Computed values

Within DFT-LDA, Ru7Ni in #123 is found to have a formation energy of 0.5 eV per atom.
PtIr3Ge2Si2 in #38 (on the lattice of PtNi3Ge2Si2) was studied in DFT (PBE), where its mean distance to the nearest neighbour equals 2.376 Å and its mean distance from the Ir site to its first shell of neighbours equals 2.591 Å.
Zr6CN3 in R3 (+2.25% uniaxial strain along [0001]) was studied in PET-MAD-S 1.6 (machine-learned potential), where its volume equals 15 Å³ per atom.
InGaS2 in R3m was studied in PBE+D4, where its formation energy equals -0.6 eV per atom.
Within DFT (PBE), AgCu2Sn in #216 is found to have a volume of 16 Å³ per atom.
Within BLYP, ZrOSe in #119 (remark: doubtful: it includes the strain energy of another functional's geometry) is found to have a formation energy of -1.8 eV per atom.
TiO2 in #152 was studied in DFT-LDA, where its volume equals 19 Å³ per atom. Experimentally, TiO2 (P42/mnm) has a volume of 10.40 Å³/atom (diffraction).
Within DFT (PBEsol), Ti3CN2 in C2/m (-3% biaxial strain in the (001) plane) is found to have a calculated band gap of 0.0 eV.
Mn2Co3Au3 in #115 was studied in r2SCAN meta-GGA, where its density of states within about 0.2 eV of the Fermi level equals 0.522 states/eV per atom, its spin polarisation near the Fermi level equals -51.35 % and its largest spin moment on one atom equals 3.856 μB.
Within WC, AlNbO4 in P21 (remark: doubtful) is found to have a mean electron effective mass of 2.53 electron masses.
RbAlSiO4 in #173 (on the lattice of KAlSiO4) was studied in DFT (PBEsol), where its hole mass (harmonic mean over directions) equals 2.025 m_e.
GaAl2P2As in #44 was studied in DFT (PBEsol), where its lowest optical phonon at the zone centre (negative if imaginary) equals 97.16 cm⁻¹.
Within PBE+rVV10L, K3Na3Bi2 in #187 (remark: doubtful: it includes the strain energy of another functional's geometry) is found to have a formation energy of -0.3 eV per atom.
Within WC, Co10NiCu in #156 is found to have a density of states within about 0.4 eV of the Fermi level of 0.968 states/eV per atom, a spin polarisation near the Fermi level of -56.96 % and a largest spin moment on one atom of 1.718 μB.
WMoSe2Te2 in #156 was studied in r²SCAN+rVV10, where its hole mass (harmonic mean over directions) equals 0.955 m_e.
Sn7Ge2Si7 in P3m1 (at 3 GPa) was studied in r2SCAN meta-GGA, where its density of states within about 0.4 eV of the Fermi level equals 0.133 states/eV per atom.